DFT results

When AlTi2N (space group R-3m, no. 166) is calculated with r²SCAN, the phonon-induced electrical resistivity parallel to the basal plane at 300 K is 21.90 uOhm cm, the c-axis ρe-ph at 300 K is 23.07 uOhm cm, the electron-phonon coupling parameter is 0.312 and the electron mean free path (EMFP) at 300 K is 7.871 nm. Experimentally, AlTi2N (P63/mmc) has a resistivity of 39 μΩ cm (295 K).
When In (space group I4/mmm) (+0.8% uniaxial strain along [110]) is calculated with HSE06, the density of states N(E) averaged over approximately EF ± 0.2 eV is 0.371 states/eV per atom and the avg. Fermi velocity vF is 18.01 10⁵ m/s.
When Mo3AlV4 (space group Fmmm, no. 69) is calculated with PBEsol (remark: without LO-TO splitting), the highest-frequency Γ mode without LO–TO splitting is 408 1/cm.
We ran PBEsol on CdCaSi (space group P4/nmm, no. 129) and found that its mean atomic volume is 22.4 Å³/atom.